{"formula": "TiCo2Ga", "sg": "Fm-3m", "case": "+4.5% biaxial strain in the (001) plane", "xc": "r²SCAN", "net spin moment [μB/atom]": 0.3, "measured": "unstrained TiCo2Ga (Fm-3m): saturation moment per atom = 0.1875 μB"}
{"formula": "Ca2RuPtO6", "sg": "C2/m", "xc": "DFT-LDA", "net spin moment [μB/atom]": 0.2}
{"formula": "SnFe3Ge2", "sg": "P6/mmm", "xc": "HISS", "net spin moment [μB/atom]": 1.3}
{"formula": "B2 ZnMn", "case": "on the lattice of TaMn", "xc": "GGA-PBEsol", "net spin moment [μB/atom]": 1.5}
{"formula": "MnRhPtZn", "sg": "F-43m", "xc": "WC", "net spin moment [μB/atom]": 1.0}
{"formula": "Zr2Ta2CoIrSi4", "sg": "C222", "xc": "BEEF-vdW", "net spin moment [μB/atom]": 0.1}
{"formula": "MgNiO2", "sg": "P4/mmm", "xc": "BLYP", "net spin moment [μB/atom]": 0.4}
{"formula": "Cu2InCoSe4", "sg": "I-42m", "xc": "HSE", "net spin moment [μB/atom]": 0.2}